Calculated properties

Formula; Symmetry; System; Theory; Remark; Calculated minimum direct band gap [eV]; experiment
GaY4N5; R-3m, no. 166; on the lattice of Sc4GaN5; GGA-PBEsol; doubtful: the gap is so narrow that the bands may be crossed or inverted; 0.460; -
SnSi7; P-43m, no. 215; +1% biaxial strain in the (001) plane; HSE; -; 0.707; -
In2GeHfO7; Cm, no. 8; -; DFT-LDA; -; 2.403; -
Al5In3Sb8; Cm, no. 8; +3% biaxial strain in the (010) plane; B3LYP+D3(BJ); -; 1.151; -
Cd3MgSe4; Amm2, no. 38; -; GGA-PBE; -; 0.861; -
MoTe2; -; two-dimensional crystal, +2.4% uniaxial strain along a shortest lattice vector; PBE0@PBE; -; 2.332; -
AlInO3; Cm, no. 8; -3% biaxial strain in the (001) plane, other dimensions held; PBE0@PBE; -; 4.438; -
MoWO6; Amm2, no. 38; +1.5% uniaxial strain along [010]; PBE0@PBE; -; 3.842; -
CdI2-type MgBr2; P-3m1; -1% biaxial strain in the (0001) plane; HSE06@PBE; -; 5.697; unstrained MgBr2 (P-3m1): band gap = 8.2 eV
WCu2S4; P-42m, no. 111; +3% biaxial strain in the (001) plane, other dimensions held; PBE0; -; 3.324; -
WSeTe; P-6m2, no. 187; -; DFT-LDA; -; 0.749; -
SnGeO4; I41/a, no. 88; -; HSE06@PBE; -; 2.549; -
LuLaO3; P3m1, no. 156; +6.75% shear strain between [0001] and [1-100]; GW (G₀W₀@PBE); doubtful; 5.300; unstrained LuLaO3 (perovskite, Pnma): optical gap = 5.6 eV
MgZnGe2O6; Cm; -; HSE06@PBE; -; 3.859; -
half-Heusler FeNbSb; -; -; GW (G₀W₀@PBEsol); -; 0.894; -
Na3As-type Na3Sb; -; +3% uniaxial strain along [1-100], other dimensions held; HSE06@PBE; -; 0.946; Na3Sb (hexagonal, Na3As type, P63/mmc): band gap = 1.1 eV (n-type)
ScIn5N6; P31m, no. 157; on the lattice of In5AlN6; PBE0; -; 2.521; -
Al2AsSb; R3m, no. 160; +0.75% biaxial strain in the (0001) plane; r²SCAN; -; 0.842; -
NbTaNa2O6; R-3, no. 148; -; GGA-PBEsol; -; 2.344; -
Ge3Si; P3m1, no. 156; -1.5% biaxial strain in the (0001) plane; GGA-PBEsol; doubtful: the gap is so narrow that the bands may be crossed or inverted; 0.209; -
NaRbH2O2; Pm, no. 6; -2% uniaxial strain along [001]; GW (G₀W₀@PBE); -; 5.265; -
BiSeBr; Pnma, no. 62; on the lattice of BiSBr; HSE06@PBE; -; 2.251; BiSeBr (Pnma): smallest direct gap = 1.54 eV (film, room-temperature photoluminescence peak)
Pb2SSe; P4/mmm, no. 123; +1.2% biaxial strain in the (110) plane; HSE; -; 0.565; unstrained PbS0.5Se0.5 (alloy, Fm-3m): band gap = 0.33 eV (300 K)
InSc4BN6; Cm, no. 8; -; vdW-DF-cx; -; 1.567; -
HfRbCsF6; P3m1, no. 156; -; GGA-PBE; -; 7.096; -
Ti2S3Se; P3m1, no. 156; on the lattice of Zr2S3Se; PBE+D3(BJ); doubtful: the gap is so narrow that the bands may be crossed or inverted; 0.089; -
InYN2; P4/nmm, no. 129; -0.8% uniaxial strain along [110]; GGA-PBE; -; 0.783; -
NaK5Se3; P-62m, no. 189; on the lattice of Rb5NaSe3; SCAN; -; 1.442; -
B1 PbTe; -; -; HSE03; -; 1.084; smallest direct gap = 0.32 eV (rocksalt, 300 K, direct)
β-Li3PO4; Pmn21; -; HSEsol; -; 7.736; Li3PO4 (Pnma): optical gap = 8.16 eV (single crystal, 293 K, optical absorption edge at K = 100 cm-1)
PbBr2; Cmce, no. 64; -1% biaxial strain in the (001) plane; DFT-LDA; -; 2.343; unstrained PbBr2 (Pnma): band gap = 4.1 eV (8 K, two-photon excitation spectroscopy)
hexagonal La2O2S; P-3m1; +2.25% shear strain between [11-20] and [1-100]; DFT-LDA; -; 3.322; -